Calculated properties

rutile-type ZrO2 / PBEsol / atomic volume 13 A^3/atom [experiment: ZrO2 (P21/c): volume 11.70 Å³/atom (diffraction)]
AlB3N4 [P-43m] / PBE+D3(BJ) / atomic volume 7 A^3/atom
monoclinic In6As4SbP [No. 8] / PBE / atomic volume 30 A^3/atom
vacancy-ordered double perovskite Rb2SnBr6 [Fm-3m] / PBE / atomic volume 37 A^3/atom
monoclinic Ge3STe2 [No. 8] / SevenNet-l3i5 (machine-learned potential) / atomic volume 26 A^3/atom
orthorhombic LiAgSnSbAs [No. 25] / PET-OMat-S (machine-learned potential) / atomic volume 26 A^3/atom
tetragonal CrS2 [No. 122] / LDA / atomic volume 19 A^3/atom
In2AlPAs2 [Cm] / PBEsol / atomic volume 25 A^3/atom
fcc Ir / SevenNet-0 (machine-learned potential) / atomic volume 15 A^3/atom [experiment: volume 14.15 Å³/atom (diffraction)]
ZrSn3Se7S [Cm] / PBE+D3(BJ) / atomic volume 25 A^3/atom
monoclinic CuTlSn2P4 [No. 5] / PBEsol / atomic volume 23 A^3/atom
tetragonal MgCuO2 [No. 141] / SevenNet-0 (machine-learned potential) / atomic volume 10 A^3/atom
trigonal Cd2SSe [No. 156] / PBE / atomic volume 28 A^3/atom
Co3Ni3Sn4S4 [Cm] / r²SCAN / atomic volume 16 A^3/atom
Ti4Ni4Si3Ge [Pm] / LDA / atomic volume 13 A^3/atom
rock-salt NaCl [Fm-3m] / PBE / atomic volume 23 A^3/atom [experiment: volume 22.42 Å³/atom (295 K, diffraction)]
Pb3Sn2Se4S [Cm] / PBEsol / atomic volume 27 A^3/atom
hexagonal InTe [No. 194] / PET-OMat-S+D3(BJ) (machine-learned potential) / atomic volume 35 A^3/atom [experiment: InTe (Fm-3m): volume 29.22 Å³/atom (diffraction)]
monoclinic LiAlSi2O6 [No. 15] / PBE / atomic volume 10 A^3/atom [experiment: volume 9.71 Å³/atom (54 K, diffraction)]
orthorhombic perovskite BaZrS3 / r²SCAN / atomic volume 25 A^3/atom
monoclinic Th2Se3S3 [No. 6] / r2SCAN+D3(BJ) / atomic volume 28 A^3/atom
tetragonal HfGeTiSiO8 [No. 119] / PBEsol / atomic volume 11 A^3/atom
ferroelectric LiNbO3 / MACE-MPA-0+D3(BJ) (machine-learned potential) / atomic volume 11 A^3/atom [experiment: volume 10.62 Å³/atom (293 K, diffraction)]
Sc4AlGaN6 [Cm] / PBEsol / atomic volume 10 A^3/atom
rhombohedral Sb [R-3m] / PBEsol / atomic volume 30 A^3/atom [experiment: volume 30.21 Å³/atom (299 K, diffraction)]
ZnGeO3 [R32] / PBE / atomic volume 10 A^3/atom
GaB2As3 [Cmc21] / PBEsol / atomic volume 16 A^3/atom
tetragonal Ba3HfO5 [No. 140] / PBE+U / atomic volume 19 A^3/atom
monoclinic HfPtS2Se2 [No. 6] / r2SCAN+D3(BJ) / atomic volume 22 A^3/atom
monoclinic SnSi5Ge6 [No. 6] / r²SCAN / atomic volume 22 A^3/atom
orthorhombic MoB4 [No. 71] / SevenNet-0 (machine-learned potential) / atomic volume 9 A^3/atom
NaCl-type NaBr / PBE / atomic volume 27 A^3/atom [experiment: volume 26.65 Å³/atom (305 K, diffraction)]